Simulation summary

c-Zr$_{3}$N$_{4}$, -0.5% biaxial strain in the (110) plane | AM05 | cell volume per atom 10.7 Å3/atom [expt.: unstrained Zr3N4 (I-43d): volume 10.94 Å³/atom (diffraction)]